First-principles data

Mg₃PN (space group Pnma) / r2SCAN+rVV10 / V/N: 14.3 Å^3/atom
Li2ThBi2 (space group P-3m1) / r2SCAN+rVV10 / V/N: 28.2 Å^3/atom
LiBaP (space group P-6m2) / DFT-r2SCAN / V/N: 25.4 Å^3/atom
Mo4TcP5 (space group P-6m2) / DFT-PBEsol / V/N: 14.0 Å^3/atom
KBaSc(BO₃)₂ (space group R3m) / DFT-PBEsol / V/N: 12.4 Å^3/atom
BiInO3 (space group Pnma) / DFT-r2SCAN / V/N: 13.7 Å^3/atom; vs experimental value: volume = 13.99 Å³/atom (diffraction)
OsPBr (space group P2₁/c) / r2SCAN+rVV10 / V/N: 19.4 Å^3/atom
Ti4MoSn3 (space group P-31m) / DFT-r2SCAN / V/N: 18.7 Å^3/atom
YRu₂Si₂ (space group I4/mmm) / DFT-r2SCAN / V/N: 16.6 Å^3/atom
1T-Lu₂CCl₂ (space group P-3m1) / r2SCAN+rVV10 / V/N: 20.1 Å^3/atom
Ca₃Ni₈Pd (space group R-3m) / DFT-r2SCAN / V/N: 14.7 Å^3/atom
LaInI (space group R-3m) / r2SCAN+rVV10 / V/N: 36.5 Å^3/atom